First-principles data

Within DFT (LDA), trigonal IrTe2 is found to have a density of states N(E) averaged over approximately EF ± 0.2 eV of 0.581 states/eV per atom and an average Fermi velocity of 5.942 10⁵ m/s.
Within PET-OMat-S (machine-learned potential), zinc manganese telluride (ZnMnTe2) [P-3m1] (remark: not the ground state; without LO-TO splitting) is found to have a top zone-centre optical mode of 154 cm^-1.
Within RPBE, cubic ZrN (under biaxial strain of +1% in the (001) plane) is found to have a volume per atom of 12.4 A^3/atom. In experiments on unstrained ZrN (Fm-3m), the volume is 11.99 Å³/atom (diffraction).
Within r²SCANh, thorium cerium oxide (Th2CeO6) [Immm] (+1.6% [001] uniaxial strain) is found to have a calculated minimum direct band gap of 3.019 eV.
Within DFT-PBEsol, NbWCN [Pm] is found to have a volume per atom of 11.4 A^3/atom.
Within MACE-MPA-0 (machine-learned potential), Ba2ZrFeO6 [Fm-3m] (remark: without LO-TO splitting) is found to have a top zone-centre optical mode of 624 cm^-1.
Within AM05, manganese rhodium cobalt germanide (Mn2RhCoGe2) [P-6m2] is found to have a magnetization M of 1.04 Bohr magnetons per atom.
hafnium nitride (HfN) [P63/mmc] (initial space group P63/mmc) was studied in DFT-PBEsol, where its E_form equals -1.95 eV atom⁻¹. As measured, HfN (cubic, Fm-3m) has a formation enthalpy of -373.6 kJ/mol, or -1.936 eV/atom (298 K).
Within PET-OMAD-S (machine-learned potential), Ti6CN5 [C2/m] is found to have a lowest q = 0 optical phonon frequency ν_opt (minus sign if imaginary) of 226.6 cm^-1.
Within PBE+D3(BJ), ZrSSe [P3m1] is found to have a lattice constant a of 3.686 Å, a lattice constant c of 5.887 Å, a mass per unit volume of 4.850 g/cm³ and a ⟨dNN⟩ of 2.598 Å.
the Fe-Co-Cu compound Fe2CoCu [I4/mmm] was studied in DFT-r2SCAN, where its calculated band gap equals 0.00 eV.
Within DFT-PBE, ZnPb2S2Te [I4mm] is found to have a density of states N(E) averaged over approximately EF ± 0.2 eV of 0.201 states/eV per atom.